{"formula": "monoclinic Ga8P5As3", "sg": "Pm", "case": "under biaxial strain of +0.5% in the (100) plane", "xc": "DFT (PBE)", "volume [Å³ per atom]": 22}
{"formula": "trigonal LiCuAl2", "sg": "P-3m1", "xc": "DFT (PBE)", "volume [Å³ per atom]": 19}
{"formula": "YNb", "sg": "Pm-3m", "xc": "DFT (PBE)", "volume [Å³ per atom]": 23}
{"formula": "orthorhombic ScGaAlN3", "sg": "Imm2", "xc": "PET-MAD-S 1.6 (machine-learned potential)", "volume [Å³ per atom]": 10}
{"formula": "rhombohedral InGa5AlSb7", "sg": "R3m", "xc": "PET-MAD-S 1.6 (machine-learned potential)", "volume [Å³ per atom]": 30}
{"formula": "rhombohedral Co3PtGeSi3", "sg": "R3", "case": "under biaxial strain of +1.2% in the (0001) plane", "xc": "DFT (PBE)", "volume [Å³ per atom]": 12}
{"formula": "2H-copper indium oxide", "sg": "P63/mmc", "xc": "DFT (PBE)", "volume [Å³ per atom]": 14, "measured": "CuInO2 (R-3m): volume = 13.60 Å³/atom (diffraction)"}
{"formula": "hexagonal SbB5N6", "sg": "P-6m2", "xc": "PBE+D3(BJ)", "volume [Å³ per atom]": 11}
{"formula": "TiCu", "sg": "P4/nmm", "case": "-3% biaxial strain in the (001) plane", "xc": "PET-MAD-S 1.6 (machine-learned potential)", "volume [Å³ per atom]": 14, "measured": "unstrained TiCu (P4/nmm): volume = 14.22 Å³/atom (diffraction)"}
{"formula": "hexagonal TaPbSe2", "sg": "P-6m2", "xc": "DFT (r2SCAN)", "volume [Å³ per atom]": 25, "measured": "volume = 23.96 Å³/atom (diffraction)"}
{"formula": "orthorhombic PHF2", "sg": "P212121", "case": "under biaxial strain of -1.5% in the (001) plane", "xc": "vdW-DF-cx", "volume [Å³ per atom]": 12}
{"formula": "BaSnTi2O6", "sg": "Amm2", "xc": "DFT (r2SCAN)", "volume [Å³ per atom]": 13}
{"formula": "monoclinic silica", "sg": "C2", "case": "under biaxial strain of +1% in the (001) plane", "xc": "DFT (LDA)", "volume [Å³ per atom]": 17, "measured": "unstrained SiO2 (P3121): volume = 12.62 Å³/atom (diffraction)"}
{"formula": "hexagonal LuAP", "sg": "P63/mmc", "case": "under biaxial strain of -1.5% in the (10-10) plane", "xc": "DFT (r2SCAN)", "volume [Å³ per atom]": 11}
{"formula": "Cd2HgZnSe4", "sg": "Cm", "xc": "DFT (PBE)", "volume [Å³ per atom]": 28}
{"formula": "In2Ga2SSe3", "sg": "P3m1", "case": "+2.4% biaxial strain in the (0001) plane", "xc": "MACE-MPA-0+D3(BJ) (machine-learned potential)", "volume [Å³ per atom]": 28}
{"formula": "cubic Ba2ZrTiO6", "sg": "Fm-3m", "case": "uniaxial strain ∥ [001]: -3.6%", "xc": "SevenNet-0+D3(BJ) (machine-learned potential)", "volume [Å³ per atom]": 14}
{"formula": "monoclinic Sc3BN4", "sg": "Pm", "xc": "DFT (PBEsol)", "volume [Å³ per atom]": 12}
{"formula": "orthorhombic GeSi2", "sg": "Imm2", "case": "at 2 gigapascals", "xc": "Tersoff (force field)", "volume [Å³ per atom]": 20}
{"formula": "PbCaHf2O6", "sg": "P4/mmm", "xc": "DFT (PBE)", "volume [Å³ per atom]": 14}
{"formula": "hexagonal InNbC2", "sg": "P63mc", "case": "under biaxial strain of +1.2% in the (11-20) plane", "xc": "PET-OMat-S (machine-learned potential)", "volume [Å³ per atom]": 16}
{"formula": "W3Mo5N8", "sg": "Cm", "case": "-2% biaxial strain in the (001) plane", "xc": "DFT (PBEsol)", "volume [Å³ per atom]": 10}
{"formula": "Zn2InGaO5", "sg": "P63/mmc", "case": "+1.5% biaxial strain in the (0001) plane", "xc": "DFT (PBEsol)", "volume [Å³ per atom]": 12}
{"formula": "tetragonal Hg2SnSe4", "sg": "I-4", "xc": "RPBE", "volume [Å³ per atom]": 33, "measured": "volume = 27.55 Å³/atom (diffraction)"}
{"formula": "diamond-cubic Ge", "sg": "Fd-3m", "xc": "GFN1-xTB (tight binding)", "volume [Å³ per atom]": 24, "measured": "volume = 22.64 Å³/atom (298 K, diffraction)"}
{"formula": "rhombohedral ScBi2AlO6", "sg": "R3", "xc": "vdW-DF-C09", "volume [Å³ per atom]": 13}
{"formula": "tetragonal magnesium metastannate", "sg": "P4mm", "xc": "DFT (LDA)", "volume [Å³ per atom]": 13}
{"formula": "L10-ordered MnGa", "xc": "DFT (r2SCAN)", "volume [Å³ per atom]": 14}
{"formula": "rhombohedral ScGaN2", "sg": "R-3m", "case": "under biaxial strain of +1% in the (10-10) plane", "xc": "optB88-vdW", "volume [Å³ per atom]": 11}
{"formula": "hexagonal TiSSe", "sg": "P63mc", "xc": "PBE+D3(BJ)", "volume [Å³ per atom]": 20}
{"formula": "orthorhombic Mg2CdAsP", "sg": "Pmm2", "case": "uniaxial strain ∥ [010]: -2.4%", "xc": "PET-OMAD-S (machine-learned potential)", "volume [Å³ per atom]": 20}
{"formula": "monoclinic Hf4CN3", "sg": "C2/m", "case": "ordered, space group C2/m, 46% unlike pairs", "xc": "DFT (r2SCAN)", "volume [Å³ per atom]": 12}